{"compound": "AlB3P4", "space_group": "Imm2", "method": "GFN1-xTB (tight binding)", "atomic volume [A^3/atom]": 19}
{"compound": "CuPtCo", "space_group": "P3m1", "system": "biaxially strained by +1.5% in the (0001) plane", "method": "EAM (force field)", "atomic volume [A^3/atom]": 13}
{"compound": "ordered Sn0.75Si1.25C", "space_group": "P3m1", "method": "PBE", "atomic volume [A^3/atom]": 17}
{"compound": "Zn2AuMn3", "space_group": "Cmmm", "system": "ε_[001] = -1.6%, uniaxial", "method": "PBEsol", "atomic volume [A^3/atom]": 14}
{"compound": "antifluorite magnesium plumbide", "expt.": "volume = 26.62 Å³/atom (diffraction)", "method": "PET-OMat-S (machine-learned potential)", "atomic volume [A^3/atom]": 28}
{"compound": "Cd2MgPAs", "space_group": "P3m1", "system": "ε_[11-20] = +1.2%, uniaxial", "method": "PBE", "atomic volume [A^3/atom]": 22}
{"compound": "GaCu2Ag3Ni2", "space_group": "Pmmm", "system": "at 12 gigapascals", "method": "PBE", "atomic volume [A^3/atom]": 13}
{"compound": "Ti2CdNiO6", "space_group": "R3", "method": "PBEsol", "atomic volume [A^3/atom]": 11}
{"compound": "MgCdSSe", "space_group": "P3m1", "method": "PET-OMAD-S (machine-learned potential)", "atomic volume [A^3/atom]": 25}
{"compound": "Mg3ZnO4", "space_group": "C2/m", "system": "+0.5% biaxial strain in the (001) plane", "method": "PBE", "atomic volume [A^3/atom]": 10}
{"compound": "defect chalcopyrite cadmium gallium telluride", "space_group": "I-4", "expt.": "volume = 31.32 Å³/atom (diffraction)", "method": "PET-MAD-S 1.6 (machine-learned potential)", "atomic volume [A^3/atom]": 33}
{"compound": "4H-silicon carbide", "system": "biaxially strained by -1.5% in the (0001) plane", "expt.": "unstrained SiC (R3m): volume = 10.35 Å³/atom (diffraction)", "method": "GFN1-xTB (tight binding)", "atomic volume [A^3/atom]": 11}
{"compound": "FeB-type PtY", "method": "r2SCAN", "atomic volume [A^3/atom]": 22}
{"compound": "iron palladium", "space_group": "R-3m", "system": "at 3 gigapascals", "method": "EAM (force field)", "atomic volume [A^3/atom]": 13}
{"compound": "ordered Sn0.25Ge0.75Te", "space_group": "Cm", "method": "PBEsol", "atomic volume [A^3/atom]": 27}
{"compound": "BaNCTeCl", "space_group": "P21/m", "method": "PET-OMat-S (machine-learned potential)", "atomic volume [A^3/atom]": 28}